| Formula | Symmetry | System | Functional | Result | experiment |
|---|---|---|---|---|---|
| ZrHgGeTe | P4/nmm | - | DFT (r2SCAN) | compression modulus 31 GPa | - |
| Cr3GeN | P4/mbm | no spin | DFT (r2SCAN) | formation energy per atom -0.03 eV per atom | - |
| trirutile nickel antimonate | - | - | PBEsol+DMFT at 600 K, paramagnetic | largest equal-time local moment ⟨m_z²⟩^(1/2) from dynamical mean-field theory (DMFT) 1.91 μB; max. long-lived local moment m_z (DMFT, PM phase) 1.9 μB; DMFT band gap in the paramagnetic phase 2.2 eV | NiSb2O6 (tetragonal trirutile, P42/mnm): band gap = 3.2 eV (powder, nanostructure, UV-vis absorption) |
| CaMgH4 | Cmc21 | - | DFT (r2SCAN) | density 1.69 g/cm^3; ΔE vs. competing phases 12 meV/atom; crystal binding energy relative to isolated atoms 2.65 eV per atom | - |
| ScC8N | Pmma | - | DFT (r2SCAN) | formation energy per atom -0.20 eV per atom | - |
| zavaritskite (BiOF) | P4/nmm | - | vdW-DF-cx | formation energy per atom -1.90 eV per atom | - |
| Mn6GaSn | P-6m2 | - | DFT (r2SCAN) | atomic volume 15.6 Å³ per atom | - |
| Y2Th2O7 | R-3m | - | DFT (r2SCAN) | net magnetization 0.00 μB/atom | - |
| epsilon-iron oxyhydroxide | - | - | a study of an altermagnet's splitting in HSE06 (with r2SCAN's k-mesh correction) | HSE06 mean altermagnetic band splitting 0.106 eV | - |
| ThCuSn | P63/mmc | - | DFT (r2SCAN) | formation energy per atom -0.50 eV per atom | - |
| KRh4As3 | P4/mmm | - | DFT (r2SCAN) | density 7.42 g/cm^3; crystal binding energy relative to isolated atoms 4.50 eV per atom; density of states at the Fermi level 0.51 per eV per atom | - |
| Cs5CoCl5F3 | P4mm | - | DFT (r2SCAN) | maximum local magnetic moment 2.95 μB; magnetic polarization J 0.00 T | - |
| K3Fe2Cl9 | C2 | - | r2SCAN+U+rVV10 | density 2.66 g/cm^3; ΔE vs. competing phases 20 meV/atom | - |
| Co5O8 | C2 | - | r2SCAN+U | density 5.45 g/cm^3; ΔE vs. competing phases 98 meV/atom | - |
| YScO3 | R3c | - | hybrid DFT (HSE06) | computed E_g 6.27 eV | YScO3 (amorphous): band gap = 6.0 eV (film) |
| FeBe3 | I4/mmm | - | DFT (r2SCAN) | formation energy per atom -0.15 eV per atom | - |
| uranyl fluoride (UO2F2) | R-3m | - | r2SCAN+rVV10 | net magnetization 0.00 μB/atom | - |
| cesium orthovanadate (Cs3VO4) | I-42m | - | DFT (PBE) | formation energy per atom -2.11 eV per atom | - |
| LiSiBO4 | P1 | - | HSE06 with spin-orbit coupling | difference between the direct and fundamental band gaps (HSE06+SOC) 0.13 eV; SOC-induced band gap narrowing (HSE06) 0.00 eV | - |
| KAlP2S6 | Fdd2 | - | DFT (r2SCAN) | net magnetization 0.00 μB/atom | - |
| BeTi2O4 | Fd-3m | - | DFT (PBE) | atomic volume 9.4 Å³ per atom | - |
| GdPdGa | Pnma | - | DFT (PBE) | net magnetization 0.00 μB/atom | - |
| lanthanum fluoride (LaF3) | P63/mmc | - | diffusion Monte Carlo on cohesion (with LDA's fixed nodes) | diffusion Monte Carlo cohesive energy 6.31 eV per atom | LaF3 (P-3c1): cohesive energy = 6.13 eV per atom (heats of formation) |
| Ta4O7Cl5 | Pmmm | - | DFT (r2SCAN) | formation energy per atom -2.51 eV per atom | - |